Bi2HgSe2Cl4 (space group #58); r2SCAN meta-GGA; static relative permittivity: 46.8
LiSi5BO12 (space group P21); r2SCAN+rVV10; static relative permittivity: 4.1
BeP2O6 (space group #9); r2SCAN+rVV10; static relative permittivity: 3.7
SrBiO2Cl (space group #63); HSE06 hybrid DFT; static relative permittivity: 15.7
Nowotny–Juza LiZnAs; HSE06 hybrid DFT; static relative permittivity: 15.8 [experiment: static permittivity = 10 (zincblende)]
Li2Ti(BO3)2 (space group R-3); HSE06 hybrid DFT; static relative permittivity: 16.6
orthorhombic BaI2; r2SCAN+rVV10; static relative permittivity: 10.4
CsBe2(BO3)F2 (space group R32); r2SCAN+rVV10; static relative permittivity: 4.8
Li2NbSbO6 (space group #2); r2SCAN meta-GGA; static relative permittivity: 13.6
KHCO3 (space group #1); r2SCAN meta-GGA; static relative permittivity: 5.0
brannerite-type ZnV2O6 (space group C2/m); DFT (PBEsol); static relative permittivity: 22.2 [experiment: static permittivity = 14.6 (polycrystal, microwave dielectric measurement)]
CaMgHf2N4 (space group #166); r2SCAN meta-GGA; static relative permittivity: 49.6
KNaTe (space group #62); r2SCAN+rVV10; static relative permittivity: 7.7
Ti2NbO2N3 (space group #63); DFT (PBEsol); static relative permittivity: 52.8
K2(ClF4)(HF2) (space group #12); HSE06 hybrid DFT; static relative permittivity: 6.4
Cs2PoSeS (space group #44); DFT (PBEsol); static relative permittivity: 21.5
CaGeP2S6 (space group P21); r2SCAN meta-GGA; static relative permittivity: 14.4
cubic Mg2Ge; r2SCAN+rVV10; static relative permittivity: 19.3 [experiment: static permittivity = 21.7]
LiBe2F5 (space group #37); r2SCAN+rVV10; static relative permittivity: 3.3
Ag2TeS3 (space group Cc); r2SCAN+rVV10; static relative permittivity: 13.8
NbP5O15 (space group #5); r2SCAN meta-GGA; static relative permittivity: 6.5
GeB2O5 (space group #154); r2SCAN meta-GGA; static relative permittivity: 4.6
PdSiSe3 (space group #12); r2SCAN+rVV10; static relative permittivity: 8.9
ThNI (space group #129); r2SCAN+rVV10; static relative permittivity: 16.7